formula	symmetry	system	method	remark	result	measured
BaSrRu2O6	Imm2	at 5 GPa	r2SCAN	-	net magnetic moment μ 0.40 μ_B/atom	-
InGaNSb	No. 160	-2.4% uniaxial strain along [0001], other dimensions held	PBEsol	-	mean nearest-neighbour (NN) spacing 2.168 Å; shortest Sb–neighbor distance in the first coordination shell 2.543 Å; longest Sb bond length in the first coordination shell 2.802 Å	-
rock salt titanium mononitride	-	+0.5% uniaxial strain along [001]	GFN1-xTB (tight binding)	-	strain energy per atom 0.278 meV atom⁻¹; uniaxial stress (+ tensile, − compressive) 1.293 GPa	-
cubic argentous oxide	-	+2.4% shear strain between [001] and [110]	r2SCAN	without LO-TO splitting	ω_max(Γ) 553 1/cm	unstrained Ag2O (Pn-3m): highest zone-centre phonon 540 cm⁻¹ (powder, 300 K, far-infrared absorption)
chromium niobium nitride (CrNbN2)	No. 123	-	PBEsol	-	net magnetic moment μ 0.56 μ_B/atom	-
LaYSc2O6	R32	-	MACE-MPA-0 (machine-learned potential)	-	softest optical mode frequency at q = 0 (negative if unstable) -148.3 1/cm	-
TiO2	P3121	-1% biaxial strain in the (0001) plane	PBEsol	-	average volume per atom 19.6 Å³ per atom	unstrained TiO2 (P42/mnm): volume 10.41 Å³/atom (diffraction)
germanium monophosphide (GeP)	-	isolated sheet, +1.2% biaxial strain in its plane	PW91	doubtful	mh* (harmonic average over directions) 1.421 m0	-
Hf2NS	No. 25	-	LDA	-	density of states N(E) averaged over approximately EF ± 0.2 eV 0.462 states/eV per atom; average vF 3.812 10⁵ m/s	-
KRbFBr	No. 47	at 1 GPa	LDA	-	average volume per atom 23.8 Å³ per atom	-
scandium tantalum vanadium oxide (Sc2TaVO8)	No. 82	+1.5% biaxial strain in the (001) plane	PET-MAD-S 1.6 (machine-learned potential)	-	strain energy per atom 5.577 meV atom⁻¹; mean in-plane stress (negative in compression) 5.365 GPa	-
cadmium zinc telluride (CdZn3Te4)	No. 215	-	rev-vdW-DF2	-	mh* (harmonic average over directions) 0.158 m0	-